First-principles data

r²SCAN+D3(BJ) run on rhombohedral InBi2Te4 (R3m, rhombohedral), R3m ordered phase, 30% dissimilar pairs finished: density = 7.427 g/cm³, mean distance to the nearest neighbour = 3.059 Å, lattice constant a = 4.362 Å, lattice constant c = 84.93 Å
PBEsol run on rhombohedral NaYPo2 (R-3m, rhombohedral) finished: density = 6.685 g/cm³, mean distance to the nearest neighbour = 3.175 Å, lattice constant a = 4.457 Å, lattice constant c = 22.95 Å, mean distance from the Na site to its 6 nearest neighbours = 3.273 Å
PBEsol run on tetragonal CrZrNbN3 (I4mm, tetragonal) finished: density = 7.333 g/cm³, mean distance to the nearest neighbour = 2.068 Å, lattice constant a = 3.112 Å, lattice constant c = 13.01 Å, mean distance from the Zr site to its 6 nearest neighbours = 2.202 Å
r2SCAN run on cubic SrMnIn3 (Pm-3m, cubic), uniaxial strain ∥ [001]: +1% finished: density = 5.859 g/cm³, mean distance to the nearest neighbour = 2.794 Å, shortest distance from Sr to its first shell of neighbours = 3.642 Å, longest distance from Sr to its first shell of neighbours = 3.661 Å, mean transverse strain = -0.011 %
PBEsol run on TaTi2 (Fd-3m) finished: density = 9.136 g/cm³, mean distance to the nearest neighbour = 2.760 Å, lattice constant a = 7.382 Å, mean distance from the Ti site to its 6 nearest neighbours = 2.610 Å
PBEsol run on tetragonal AgKMnTe2 (I-4m2, tetragonal) finished: density = 5.423 g/cm³, mean distance to the nearest neighbour = 2.940 Å, lattice constant a = 4.341 Å, lattice constant c = 14.85 Å, mean distance from the K site to its 8 nearest neighbours = 3.671 Å
r2SCAN run on tetragonal WAs (P4/nmm, tetragonal) finished: density = 13.67 g/cm³, mean distance to the nearest neighbour = 2.562 Å, lattice constant a = 3.270 Å, lattice constant c = 5.879 Å, mean distance from the As site to its 14 nearest neighbours = 2.923 Å
HSE06 run on orthorhombic CsInTe2 (Ama2, orthorhombic) finished: density = 3.982 g/cm³, mean distance to the nearest neighbour = 3.080 Å, lattice constant a = 7.209 Å, lattice constant b = 14.42 Å, mean distance from the In site to its 4 nearest neighbours = 2.804 Å
r2SCAN run on rhombohedral Sc2NiGaO6 (R3, rhombohedral) finished: density = 4.983 g/cm³, mean distance to the nearest neighbour = 1.972 Å, lattice constant a = 5.158 Å, lattice constant c = 13.64 Å, mean distance from the Ga site to its 6 nearest neighbours = 2.004 Å
PBEsol run on HgMg4Te5 (R3m) finished: density = 4.619 g/cm³, mean distance to the nearest neighbour = 2.793 Å, lattice constant a = 4.573 Å, lattice constant c = 55.73 Å, mean distance from the Mg site to its 4 nearest neighbours = 2.791 Å
r2SCAN run on orthorhombic PbSr2RhO5 (Immm, orthorhombic) finished: density = 7.080 g/cm³, mean distance to the nearest neighbour = 2.190 Å, lattice constant a = 3.780 Å, lattice constant b = 5.988 Å, lattice constant c = 11.71 Å, mean distance from the Pb site to its 10 nearest neighbours = 2.882 Å
r2SCAN run on cubic ThPb (Pm-3m, cubic) finished: density = 11.99 g/cm³, mean distance to the nearest neighbour = 3.406 Å, lattice constant a = 3.933 Å, shortest distance from Pb to another atom = 3.406 Å; vs measured: ThPb (tetragonal, related to α-ThSi2, I41/amd): density 12.51 g/cm³ (X-ray density, X-ray powder diffraction)
PBEsol run on monoclinic Sr3CuTiO6 (C2/c, monoclinic) finished: density = 5.273 g/cm³, mean distance to the nearest neighbour = 2.104 Å, lattice constant a = 9.135 Å, lattice constant b = 9.731 Å, lattice constant c = 6.679 Å, β of the conventional cell = 93.92 °
r2SCAN run on tetragonal HfNb9 (P4/mmm, tetragonal) finished: density = 9.163 g/cm³, mean distance to the nearest neighbour = 2.855 Å, lattice constant a = 3.319 Å, lattice constant c = 16.69 Å, mean distance from the Hf site to its 8 nearest neighbours = 2.993 Å
r²SCAN+D3(BJ) run on orthorhombic CuC4P3 (Ima2, orthorhombic) finished: density = 2.403 g/cm³, mean distance to the nearest neighbour = 1.568 Å, lattice constant a = 8.052 Å, lattice constant b = 10.88 Å, lattice constant c = 6.451 Å, mean distance from the Cu site to its 5 nearest neighbours = 2.375 Å
r2SCAN run on orthorhombic YInHf2O7 (Imma, orthorhombic) finished: density = 7.954 g/cm³, lattice constant a = 7.256 Å, lattice constant b = 7.450 Å, lattice constant c = 10.39 Å
r²SCAN+D3(BJ) run on rhombohedral ZnSc2Se4 (R3m, rhombohedral) finished: density = 4.462 g/cm³, mean distance to the nearest neighbour = 2.534 Å, lattice constant a = 4.065 Å, lattice constant c = 36.77 Å, mean distance from the Sc site to its first shell of neighbours = 2.655 Å
r2SCAN run on orthorhombic LiAgNaTaTe4 (P222, orthorhombic) finished: density = 4.281 g/cm³, mean distance to the nearest neighbour = 2.735 Å, lattice constant a = 6.301 Å, lattice constant b = 6.731 Å, lattice constant c = 7.583 Å, mean distance from the Na site to its 4 nearest neighbours = 3.111 Å
PBEsol run on RbLiCoSe2 (I-4m2) (remark: not the ground state) finished: density = 4.612 g/cm³, mean distance to the nearest neighbour = 2.645 Å, lattice constant a = 4.040 Å, lattice constant c = 13.64 Å, mean distance from the Co site to its 4 nearest neighbours = 2.423 Å
HSE06 run on zinc-blende ZnS finished: density = 4.065 g/cm³, mean distance to the nearest neighbour = 2.347 Å, lattice constant a = 5.420 Å, shortest distance from Zn to another atom = 2.347 Å; vs measured: density 4 g/cm³ (sphalerite, specific gravity), a = 5.41 Å (quoted from Landolt-Börnstein)
PBEsol run on tetragonal TiFe2Sn (P4/mmm, tetragonal) finished: density = 8.672 g/cm³, mean distance to the nearest neighbour = 2.588 Å, lattice constant a = 4.159 Å, lattice constant c = 3.080 Å, mean distance from the Sn site to its 8 nearest neighbours = 2.588 Å
r2SCAN run on monoclinic Au2SnBi (Cm, monoclinic) finished: density = 12.27 g/cm³, mean distance to the nearest neighbour = 2.839 Å, lattice constant a = 11.19 Å, lattice constant b = 8.965 Å, lattice constant c = 9.591 Å, β of the conventional cell = 125.6 °
r2SCAN run on WHf3S4Se4 (Cm), Cm order with 50% unlike pairs finished: density = 6.984 g/cm³, mean distance to the nearest neighbour = 2.523 Å
r2SCAN run on orthorhombic SbInO3 (Pnma, orthorhombic) finished: density = 7.013 g/cm³, mean distance to the nearest neighbour = 2.059 Å, lattice constant a = 6.159 Å, lattice constant b = 8.001 Å, lattice constant c = 5.470 Å, mean distance from the Sb site to its 8 nearest neighbours = 2.585 Å